DFT (PBE) gives Na₄IrO₄ (I4/m) (uniaxial strain ε = -2.4% along [110]) a c-axis length of 4.804 Å, a ρ_calc of 4.677 g/cm³, a mean nearest-neighbor separation of 2.097 Å, a minimum first-shell coordination distance d_min of Ir of 1.935 Å, a longest Ir–X distance (X = first-shell neighbor) of 1.937 Å and a mean transverse normal strain of 0.435 %. As measured, unstrained Na4IrO4 (tetragonal, I4/m) has a = 7.184, c = 4.725 Å (300 K, powder XRD).

DFT (PBE) predicts that SiO₂ (P6₃22) (+1.2% isotropic strain within the (101̄0) plane) has a c-axis length of 8.732 Å, a ρ_calc of 2.007 g/cm³, a mean nearest-neighbor separation of 1.625 Å, a minimum first-shell coordination distance d_min of Si of 1.625 Å, a longest Si–X distance (X = first-shell neighbor) of 1.627 Å and a strain perpendicular to the (101̄0) plane of -0.166 %. As measured, unstrained SiO2 (phase not stated) has a density of 2.66 g/cm³ (298 K). As measured, unstrained SiO2 (tridymite, hexagonal P6322) has a = 5.05, c = 8.25 Å (high-temperature form, exists 350-465 C).

r2SCAN meta-GGA predicts that Hf₆NbC₄N₃ (R3m) (-2% isotropic strain within the (112̄0) plane) has a c-axis length of 54.15 Å, a ρ_calc of 12.75 g/cm³, a mean nearest-neighbor separation of 2.224 Å, a minimum first-shell coordination distance d_min of Hf of 2.177 Å, a longest Hf–X distance (X = first-shell neighbor) of 2.340 Å and a strain perpendicular to the (112̄0) plane of 1.179 %.

DFT (PBEsol) gives Pb₄SSe₃ (R3̄m) (uniaxial strain ε = +1% along [112̄0]) a c-axis length of 41.75 Å, a ρ_calc of 8.196 g/cm³, a mean nearest-neighbor separation of 3.014 Å, a minimum first-shell coordination distance d_min of S of 2.965 Å, a longest S–X distance (X = first-shell neighbor) of 2.977 Å and a mean transverse normal strain of -0.324 %.

DFT (PBE) gives TiTaMo6 (P4/mmm) (+2% uniaxial strain along [100]) a c-axis length of 6.336 Å, a ρ_calc of 10.34 g/cm³, a mean nearest-neighbor separation of 2.728 Å, a minimum first-shell coordination distance d_min of Ti of 2.724 Å, a longest Ti–X distance (X = first-shell neighbor) of 2.781 Å and a mean transverse normal strain of -0.646 %.

DFT (PBE) predicts that GeSi₃ (P3m1) (-2% isotropic strain within the (101̄0) plane) has a c-axis length of 6.316 Å, a ρ_calc of 3.160 g/cm³, a mean nearest-neighbor separation of 2.358 Å, a minimum first-shell coordination distance d_min of Si of 2.347 Å, a longest Si–X distance (X = first-shell neighbor) of 2.404 Å and a strain perpendicular to the (101̄0) plane of 0.938 %.

DFT (PBEsol) gives rhombohedral Sb (R3̄m) (-2.25% isotropic strain within the (101̄0) plane) a c-axis length of 10.80 Å, a ρ_calc of 6.955 g/cm³, a mean nearest-neighbor separation of 2.911 Å, a minimum first-shell coordination distance d_min of Sb of 2.911 Å, a longest Sb–X distance (X = first-shell neighbor) of 3.248 Å and a strain perpendicular to the (101̄0) plane of 1.911 %. In experiments on unstrained Sb (rhombohedral, R-3m), a = 4.31, c = 11.25 Å. In experiments on unstrained Sb (trigonal, R-3m), the density is 6.62 g/cm³ (293 K).

DFT (PBE) gives SrCd₂Sb₂ (P3̄m1) (+1.5% isotropic strain within the (101̄0) plane) a c-axis length of 8.013 Å, a ρ_calc of 5.760 g/cm³, a mean nearest-neighbor separation of 3.014 Å, a minimum first-shell coordination distance d_min of Sb of 2.914 Å, a longest Sb–X distance (X = first-shell neighbor) of 3.439 Å and a strain perpendicular to the (101̄0) plane of -0.978 %. In experiments on unstrained SrCd2Sb2 (P-3m1), a = 4.709, c = 7.822 Å (diffraction).

DFT (PBEsol) gives LuSi₂NbO₈ (I4̄m2) (+2.4% isotropic strain within the (100) plane) a c-axis length of 6.069 Å, a ρ_calc of 5.625 g/cm³, a mean nearest-neighbor separation of 1.725 Å, a minimum first-shell coordination distance d_min of O of 1.644 Å, a longest O–X distance (X = first-shell neighbor) of 1.661 Å and a strain perpendicular to the (100) plane of -1.176 %.

DFT (PBEsol) predicts that HfTi₃O₈ (P4̄m2) (+0.5% isotropic strain within the (100) plane) has a c-axis length of 9.841 Å, a ρ_calc of 5.181 g/cm³, a mean nearest-neighbor separation of 1.962 Å, a minimum first-shell coordination distance d_min of Hf of 1.996 Å, a longest Hf–X distance (X = first-shell neighbor) of 2.167 Å and a strain perpendicular to the (100) plane of -0.395 %.

DFT (PBE) gives Ni₅CuBi₂ (Amm2) (remark: doubtful) a c-axis length of 9.975 Å.

DFT (PBE) predicts that ZrV₂H₄ (I4₁/a) (+2.4% isotropic strain within the (110) plane) has a c-axis length of 8.078 Å, a ρ_calc of 5.438 g/cm³, a mean nearest-neighbor separation of 1.852 Å, a minimum first-shell coordination distance d_min of H of 1.810 Å, a longest H–X distance (X = first-shell neighbor) of 2.188 Å and a strain perpendicular to the (110) plane of -2.133 %.